[PET-OMAD-S+D3(BJ) (machine-learned potential)] Ba1 Ca2 S4 Sr1 (Cmmm, #65): shear modulus (Hill average) = 34.84 GPa, Young's modulus (Hill average) = 87.45 GPa, highest zone-centre vibration of the computed cell = 286.4 cm⁻¹, energy of mixing from BaSr3S4 and BaCa3S4 in the Cmmm structure = 37.44 meV/atom, Poisson's ratio (Hill average) = 0.255, longitudinal speed of sound in a polycrystal = 5.444 km/s
[DFT-r2SCAN] La2 O6 Sc1 Y1 (R3, #146): density = 5.554 g/cm³, mean distance to the nearest neighbour = 2.201 Å, lattice constant a = 5.851 Å, lattice constant c = 15.36 Å, mean distance from Sc to its 6 nearest neighbours = 2.156 Å, mean distance from Y to its 6 nearest neighbours = 2.288 Å
[vdW-DF3-opt1] Mo1 N3 Nb1 Zr1 (P3m1, #156): formation energy = -1.20 eV/atom
[DFT-PBEsol] TaRhAuMn (I-4m2), on the lattice of TaRhNiMn: magnetic moment = 0.00 μB/atom
[BEEF-vdW] ordered PbS0.6Se0.4 (R-3m, #166), -1.5% uniaxial strain parallel to [0001]: volume = 28.8 Å³/atom
[DFT-PBEsol] Al2 As3 In3 P2 (Imm2, #44), +1.5% [100]/[001] shear strain (remark: without LO-TO splitting): highest zone-center phonon = 392 cm-1
[r2SCAN0] beryllium monoxide (BeO) (P4_2/mnm, #136), +0.5% uniaxial strain parallel to [001]: calculated smallest direct gap = 10.36 eV [measured: unstrained BeO (wurtzite, P63mc): band gap = 10.6 eV]
[evGW@r2SCAN] ordered AlP0.6Sb0.4 (R3m, #160): calculated band gap = 0.95 eV
[DFT-PBEsol] ordered InP0.75Sb0.25 (R3m, #160): bulk modulus = 58 GPa
[DFT-HSE06] Cr1 F6 Ge1 (R-3, #148): magnetic moment = 0.50 μB/atom
[DFT-r2SCAN] Al4 Cu1 Rh2 (P4/mmm, #123): resistivity at 300 K = 13.5 μΩ cm
[DFT-r2SCAN] Br3 Cs1 Rb2 (P-3m1, #164): electron effective mass = 0.39 m_e